Calculated properties

* trigonal K2Ni2Ge2O7 (P-31m): r2SCAN largest spin moment on one atom 1.700 μB
* trigonal PtS2 (P-3m1), -0.8% [1-100] uniaxial strain: PBE0 calculated band gap 1.12 eV; vs measured: unstrained PtS2 (P-3m1): band gap = 0.95 eV (layer-type structure)
* InGaAlSb3 (P3m1): PW91 volume 32.6 Å³/atom
* Ba2LaSbO6 (R-3), +2.25% shear strain between [1-100] and [11-20]: PET-OMAD-S (machine-learned potential) energy relative to the unstrained cell 1.114 meV/atom, shear stress 0.966 GPa
* SrAu2 (P6/mmm), -0.5% biaxial strain in the (0001) plane: r2SCAN volume 25.4 Å³/atom; vs measured: unstrained SrAu2 (Imma): volume = 24.15 Å³/atom (diffraction)
* tetragonal Mn6FeNi7 (P4/mmm), (001) biaxial strain, ε = -1.5%: PBE strain normal to the (001) plane 3.167 %
* GaAl6As6P (R3m): optB88-vdW calculated band gap 1.32 eV
* tetragonal LiCu3 (I4/mmm), (110) biaxial strain, ε = -1%: PBEsol density of states within about 0.2 eV of the Fermi level 0.308 states/eV per atom, mean Fermi velocity 8.841 10⁵ m/s
* cubic Mg4MnN4 (P-43m): PET-OMat-S (machine-learned potential) (remark: without LO-TO splitting) highest zone-center phonon frequency 592 cm-1
* orthorhombic Cr2MoO9 (Cmmm): PBEsol formation energy -1.54 eV/atom
* rock-salt CdS (Fm-3m): HSE06 calculated smallest direct gap 2.760 eV; vs measured: CdS (P63mc): band gap = 2.58 eV (at 1.3 K)
* tetragonal Fe3TlO4 (I4/m): r2SCAN largest spin moment on one atom 3.630 μB
* TmVRh (Pnma): PBE formation energy -0.41 eV/atom
* InTeI, sheet, uniaxial strain ε_xx = +3%, x ∥ shortest lattice vector: PBE electron affinity 4.37 eV
* orthorhombic Ti2HfCN2 (Imm2): PBEsol density of states within about 0.2 eV of the Fermi level 0.361 states/eV per atom
* Nb2TiVSe8 (C2/m): PBEsol volume 20.4 Å³/atom
* orthorhombic ordered Sn0.5Si0.5O2 (Cmmm), lattice parameters set to GeSiO4 values: PBEsol mean distance to the nearest neighbour 1.755 Å, mean distance from the Sn site to its 6 nearest neighbours 1.949 Å
* PbHf3Se8 (Cmmm), -1.5% uniaxial strain along [010]: SevenNet-l3i5 (machine-learned potential) volume 28.0 Å³/atom
* InScN2 (Cm), on the lattice of InGaN2: PET-OMAD-S (machine-learned potential) shear modulus (Hill average) 27.82 GPa, Young's modulus (Hill average) 79.88 GPa
* orthorhombic Ba2YInTe5 (Cmc21): optB88-vdW (remark: doubtful: it includes the strain energy of another functional's geometry) formation energy -1.38 eV/atom
* monoclinic Ti4CN3 (C2/m): GFN1-xTB (tight binding) shear modulus (Hill average) 112.7 GPa, Young's modulus (Hill average) 292.9 GPa
* SnBiBr (P3m1): rVV10 volume 31.2 Å³/atom
* orthorhombic Ru7Rh (Amm2), applied [001]–[100] shear of +2.4%: vdW-DF2 calculated band gap 0.00 eV
* monoclinic InBAl2As4 (Pm), -2.4% axial strain along [100] at fixed cross-section: LDA mean distance to the nearest neighbour 2.262 Å, shortest distance from In to its first shell of neighbours 2.533 Å, longest distance from In to its first shell of neighbours 2.542 Å
* orthorhombic CrGaS2I2 (Pmm2): rev-vdW-DF2 net magnetic moment 0.50 μB/atom
* hexagonal MoP (P63/mmc), starting model isostructural with NiAs: PW91 density of states within about 0.4 eV of the Fermi level 0.411 states/eV per atom
* cubic Li3Cd (Fm-3m): vdW-DF2 bulk modulus 26 GPa
* PbSi3C2Ge2 (Cmm2), -3% uniaxial strain along [001], other dimensions held: PET-MAD-S 1.6 (machine-learned potential) energy relative to the unstrained cell 6.804 meV/atom, uniaxial stress, positive in tension -4.451 GPa
* antifluorite Mg2Pb, -1% [110] uniaxial strain: PBE density of states within about 0.2 eV of the Fermi level 0.098 states/eV per atom, energy relative to the unstrained cell 0.429 meV/atom, uniaxial stress, positive in tension -0.523 GPa
* SnS2, sheet, both in-plane lattice constants changed by +2%: PBEsol hole mass (harmonic mean over directions) 0.480 m_e, energy relative to the unstrained cell 7.772 meV/atom, mean in-plane stress, positive in tension 1.694 N/m
* BiSbTe3, sheet: LDA (remark: without LO-TO splitting) highest zone-center phonon frequency 173 cm-1
* tetragonal PdMnSb (I-4m2): LAK (remark: not the ground state) volume 21.3 Å³/atom; vs measured: PdMnSb (F-43m): volume = 20.16 Å³/atom (diffraction)